DFT results

Compound; Symmetry; Method; Bulk modulus [GPa]; lab value
Mn3Sn; P6_3/mmc; AM05; 169; bulk modulus 64.5 GPa (hexagonal kagome, antiferromagnetic, single crystal, 300 K, resonant ultrasound spectroscopy)
Ta2AlC MAX phase; P63/mmc; revPBE; 190; bulk modulus 251 GPa (MAX phase)
aragonite-type strontium carbonate; -; vdW-DF3-opt2; 65; bulk modulus 64 GPa (Brillouin scattering)
C15 Cr2Nb; Fd-3m; PBE+D3; 243; bulk modulus 229.4 GPa (experiment quoted from Chu et al. 1995)
yttrium iron garnet (YIG); -; r²SCAN+rVV10; 170; bulk modulus 161.5 GPa (garnet, single crystal, 296 K, from single-crystal stiffnesses)
calcite-type cadmium carbonate; -; optB88-vdW, Reuss's bound, as under hydrostatic pressure; 93; bulk modulus 97 GPa
LaFe4Sb12; Im-3; revPBE+D3; 102; bulk modulus 88.9 GPa (polycrystal, experimental value quoted from Recknagel et al.)
TiOCl; Pmmn; DFT (PBEsol); 23; bulk modulus 31 GPa (orthorhombic layered oxyhalide, ambient-pressure phase, 300 K, synchrotron x-ray powder diffraction)